First-principles data

BSb [F-43m] / PBEsol / volume: 18 Å³/atom
rock-salt ZrN, ε_biax = -1.2% in the (001) plane / PET-MAD-S 1.6 (machine-learned potential) / energy relative to the unstrained cell: 5.909 meV/atom / mean in-plane stress, positive in tension: -6.749 GPa
ZrHfMgBaO6 [I-4, No. 82] / MACE-MPA-0 (machine-learned potential) / formation energy: -3.2 eV/atom
L10 FePt [P4/mmm] / vdW-DF2 / density of states within about 0.2 eV of the Fermi level: 0.651 states/eV per atom / mean Fermi velocity: 5.151 10⁵ m/s / spin polarisation near the Fermi level: -43.77 % / largest spin moment on one atom: 2.963 μB; vs experimental value: ordered moment 2.8 μB (for Fe, by neutron diffraction, on a bulk sample)
CoSi2 [I4/mmm] / r²SCAN / theoretical band gap: 0.0 eV
Pd2Pt [I4/mmm, No. 139] / r²SCAN / density of states within about 0.2 eV of the Fermi level: 1.882 states/eV per atom / mean Fermi velocity: 3.015 10⁵ m/s
FeLi2KO3 [Cmcm, No. 63] / PBE+U / largest spin moment on one atom: 4.110 μB
HfGeO4 [I41/a] / HSE06@PBE / theoretical smallest direct gap: 6.321 eV
fluorite-type LuH2, ε_biax = +1% in the (111) plane / PBEsol (remark: without LO-TO splitting) / highest zone-center phonon frequency: 1196 cm-1; vs experimental value: unstrained LuH2 (Fm-3m): highest zone-centre phonon 1200 cm⁻¹ (powder, Raman spectroscopy)
FeAgOS [R3m, No. 160] / PBE / net magnetic moment: 0.6 μB/atom
HfTa2Mo3C6 [Pm], +3.6% shear strain between [001] and [010] / PBEsol / theoretical band gap: 0.0 eV
Zn4Te3S [P-43m], -2.4% biaxial strain in the (001) plane, other dimensions held / PBEsol / theoretical band gap: 1.1 eV
ordered Hf0.5Zr0.5GeO4 [I-4m2, No. 119], ε_biax = -4.5% in the (001) plane / PBEsol / lowest optical phonon at the zone centre (negative if imaginary): -86.95 cm⁻¹ / mean electronic relative permittivity: 4.428 / long-wavelength refractive index (mean over directions): 2.104 / birefringence (extraordinary less ordinary index): 0.079
TaPbS2 [P63/mmc] / r²SCAN / formation energy: -1.0 eV/atom
Fe2RuBiO6 [R3, No. 146], at 5 GPa / PBE (remark: not the ground state) / density of states within about 0.2 eV of the Fermi level: 0.806 states/eV per atom / spin polarisation near the Fermi level: -1.19 % / largest spin moment on one atom: 3.808 μB
Cu2TaYSi4 [P4mm, No. 99] / MACE-MPA-0 (machine-learned potential) / bulk modulus: 128 GPa
ordered MoVS3.5Te0.5 [P3m1, No. 156], ε_biax = +1% in the (0001) plane / PBE+D3(BJ) / volume: 18 Å³/atom
CaZn2PAs [P3m1] / PBEsol / mean electron effective mass: 0.31 m_e
ordered Mg0.125Zn0.875S0.75Se0.25 [P3m1, No. 156], ε_biax = -3% in the (0001) plane / r²SCAN / lattice constant a: 3.764 Å / lattice constant c: 25.89 Å / density: 4.350 g/cm³ / mean distance to the nearest neighbour: 2.329 Å / shortest distance from Zn to its first shell of neighbours: 2.310 Å / longest distance from Zn to its first shell of neighbours: 2.438 Å
Pb3SeO6 [Cmcm] / LAK / theoretical band gap: 2.2 eV
LuTiO3Cl [C2/m], -0.8% biaxial strain in the (010) plane / PBE / longest distance from Lu to its first shell of neighbours: 2.391 Å / strain normal to the (010) plane: 0.561 %
MoNb [Cmmm, No. 65], ε_biax = -1.5% in the (100) plane / PET-OMat-S (machine-learned potential) / energy relative to the unstrained cell: 8.525 meV/atom / mean in-plane stress, positive in tension: -5.490 GPa
ordered Sn0.5Ge0.5Te2, 2D sheet / MACE-MPA-0 (machine-learned potential) / formation energy: 0.0 eV/atom
SnF4 [I4/mmm, No. 139], ε_biax = +1.6% in the (001) plane / HSE06@PBE / theoretical smallest direct gap: 5.656 eV
AlLuLa2O6 [C2/m, No. 12], -1.6% axial strain in the [001] direction / r²SCAN / longest distance from O to its first shell of neighbours: 2.354 Å / mean transverse strain: 0.548 %
MoAsI [P-6m2] / r²SCAN / density of states within about 0.2 eV of the Fermi level: 1.012 states/eV per atom
Zn2LiO3 [C2/c, No. 15], -0.8% axial strain in the [010] direction / r²SCAN / volume: 9 Å³/atom
Al4Cu3Co [P3m1, No. 156] / PET-OMat-S (machine-learned potential) / bulk modulus: 109 GPa
Ga5InP3As3 [P3m1, No. 156], at 3 GPa / WC / hole mass (harmonic mean over directions): 0.121 m_e
Mo4Se5Te3 [P3m1] / PBE+D3(BJ) / lattice constant a: 3.353 Å / lattice constant c: 26.09 Å / density: 7.591 g/cm³ / mean distance to the nearest neighbour: 2.576 Å / shortest distance from Te to its first shell of neighbours: 2.701 Å / longest distance from Te to its first shell of neighbours: 2.702 Å
NbCoCu [Imma] / PBEsol / density of states within about 0.2 eV of the Fermi level: 1.288 states/eV per atom / spin polarisation near the Fermi level: 5.18 % / largest spin moment on one atom: 0.198 μB
MgRuO3 [R-3] / r²SCAN+rVV10 (remark: doubtful: it includes the strain energy of another functional's geometry) / formation energy: -1.9 eV/atom